{"compound": "Cu2ZrP2", "space_group": "P-3m1", "method": "r2SCAN meta-GGA", "mean atomic volume [Å³/atom]": 15}
{"compound": "Mg2Cd3ZnTe6", "space_group": "C222", "method": "GLLB-SC", "directionally averaged hole effective mass (harmonic mean) [m_0]": 0.308}
{"compound": "SrCuO2", "space_group": "Cmmm", "method": "HSE12", "mean atomic volume [Å³/atom]": 13}
{"compound": "hexagonal Pd2Ge", "space_group": "P-62m", "method": "HISS", "electronic density of states near the Fermi level (within about 0.2 eV) [states/eV per atom]": 0.175}
{"compound": "MnAu2", "space_group": "I4/mmm", "method": "HSE06 hybrid DFT", "magnetic moment [μB per atom]": 1.4, "lab value": "saturation moment per atom 1.13 μB (tetragonal, in a saturating field, field-induced ferromagnetic state, fields up to 300 kOe, pulsed-field magnetization)"}
{"compound": "quaternary Heusler MnCoNiSn", "space_group": "F-43m", "system": "-0.5% biaxial strain in the (001) plane", "method": "AM05", "electronic density of states near the Fermi level (within about 0.2 eV) [states/eV per atom]": 0.866, "Fermi-surface average of vF [10⁵ m/s]": 3.269, "spin polarization near the Fermi level [%]": -43.96, "maximum atom-resolved spin moment [μB]": 3.319, "E(ε) − E(0) [meV per atom]": -0.046, "direction-averaged in-plane stress σip (positive for tension) [GPa]": 0.119}
{"compound": "ScBiO4", "space_group": "Cmmm", "method": "DSH", "calculated Eg^dir [eV]": 2.602}
{"compound": "delafossite YCuO2", "space_group": "R-3m", "method": "r2SCAN meta-GGA", "unit-cell edge length a [angstrom]": 3.533, "lattice constant c [angstrom]": 17.00, "D_calc [g/cm^3]": 5.001, "mean nearest-neighbour distance [angstrom]": 1.927, "average distance from Y to its 6 nearest neighbors [angstrom]": 2.283, "lab value": "a = 3.533, c = 17.136 Å (delafossite)"}
{"compound": "NaIBr2", "space_group": "P6_3/mmc", "method": "WC", "remark": "without LO-TO splitting", "highest phonon wavenumber at q = 0 (without LO–TO splitting) [cm-1]": 211}
{"compound": "ScInN2", "space_group": "Pmmn", "system": "ε_[001] = -3%, uniaxial", "method": "PET-OMAD-S (machine-learned potential)", "E(ε) − E(0) [meV per atom]": 10.19, "uniaxial stress (tension positive) [GPa]": -9.416}
{"compound": "eta-trimanganese dinitride", "space_group": "I4/mmm", "system": "+1.5% (001) biaxial strain", "method": "AM05", "electronic density of states near the Fermi level (within about 0.4 eV) [states/eV per atom]": 0.488, "maximum atom-resolved spin moment [μB]": 3.240, "lab value": "unstrained Mn3N2 (I4/mmm): ordered moment 3.4 μB (for Mn, 11 K, neutron powder diffraction)"}
{"compound": "CuAl2PSe2", "space_group": "I-4m2", "method": "GGA-PBEsol", "directionally averaged hole effective mass (harmonic mean) [m_0]": 0.409, "Hill shear modulus [GPa]": 33.04, "Hill Young's modulus EH [GPa]": 86.87, "elastic tensor component C11 [GPa]": 133.2, "elastic tensor component C12 [GPa]": 39.94}
{"compound": "TaAl2", "space_group": "P6_222", "system": "under 10 GPa pressure", "method": "HSE06 hybrid DFT", "mean atomic volume [Å³/atom]": 16}
{"compound": "MgZn5S2Se4", "space_group": "Cm", "system": "ε_[001] = -1.5%, uniaxial", "method": "GGA-PBEsol", "lowest Γ-point phonon frequency excluding acoustic modes (imaginary reported as negative) [cm-1]": 46.98, "ε∞ (isotropic average)": 6.428, "long-wavelength index of refraction (isotropic average)": 2.535}
{"compound": "aluminium niobate", "space_group": "F-43m", "method": "GGA-PBEsol", "formation energy per atom [eV/atom]": -2.8}
{"compound": "WTiSi2", "space_group": "P2_1/m", "method": "r2SCAN meta-GGA", "electron-phonon resistivity at 300 K [uOhm cm]": 94}